Crystal & Space group & System & Method & Remark & K0 [GPa] & lab value \\
\hline
RuIr & P4/mmm & - & MACE-MPA-0 (machine-learned potential) & - & 392 & - \\
sphalerite zinc telluride & - & under 1.5 GPa pressure & GGA-PBEsol & - & 58 & ZnTe (F-43m) at ambient pressure: bulk modulus = 51 GPa \\
TaNbSi & P3m1 & - & GGA-PBEsol & - & 171 & - \\
L21 ZrCu2Al & - & - & GGA-PBEsol & - & 141 & - \\
LiCu2 & P6/mmm & - & PET-OMat-S (machine-learned potential) & - & 82 & - \\
TiMo3 & Cmmm & - & EAM (force field) & - & 209 & - \\
Hf3VN4 & Pm-3m & - & PET-OMat-S (machine-learned potential) & not the ground state & 256 & - \\
B1 barium monoselenide & - & (001) plane strained biaxially by +1.5% & GGA-PBEsol & - & 36 & unstrained BaSe (Fm-3m): bulk modulus = 43.4 GPa \\
AlBP2 & R3m & - & PET-OMAD-S (machine-learned potential) & - & 104 & - \\
TiCuAl & F-43m & - & GGA-PBEsol & - & 120 & - \\
InCu2Sb & P-6m2 & - & PET-MAD-S 1.6 (machine-learned potential) & - & 83 & - \\
AlYO3 & P3m1 & - & PET-OMAD-S (machine-learned potential) & - & 81 & AlYO3 (GdFeO3-type perovskite, Pnma): bulk modulus = 192 GPa (isothermal, from high-pressure compression) \\
α-cristobalite silicon(IV) oxide & P41212 & under 1.5 GPa pressure & GGA-PBEsol & - & 18 & SiO2 (α-cristobalite, P41212) at ambient pressure: bulk modulus = 16.4 GPa (298 K, adiabatic, Voigt-Reuss-Hill average) \\
Pb2SnSe3 & I4/mmm & - & GGA-PBEsol & - & 54 & - \\
zinc-blende beryllium telluride & - & under 2 GPa pressure & PET-OMAD-S (machine-learned potential) & - & 66 & BeTe (F-43m) at ambient pressure: bulk modulus = 66.8 GPa \\
hcp Mg & P63/mmc & - & GGA-PBEsol & - & 38 & bulk modulus = 34 GPa (polycrystal, 298 K, approximate) \\
Ti2MoAl5 & P4/mmm & - & GGA-PBEsol & - & 129 & - \\
NiAl (nickel monoaluminide) & R-3m & - & PET-OMAD-S (machine-learned potential) & - & 156 & NiAl (Pm-3m): bulk modulus = 166 GPa \\
BeRh & Pm-3m & - & PET-OMAD-S (machine-learned potential) & - & 208 & - \\
PdCuSnSb & P3m1 & - & PET-MAD-S 1.6 (machine-learned potential) & - & 88 & - \\
B1 strontium monoxide & - & - & PBE+D3(BJ) & - & 90 & bulk modulus = 88 GPa (rocksalt, adiabatic) \\
LiMgPdSn & F-43m & - & GGA-PBEsol & - & 84 & - \\
ZrNbMoC2 & R3m & - & PET-OMat-S (machine-learned potential) & - & 207 & - \\
2H-germanium & - & - & GGA-PBEsol & - & 66 & Ge (diamond structure, Fd-3m): bulk modulus = 74.9 GPa (295 K) \\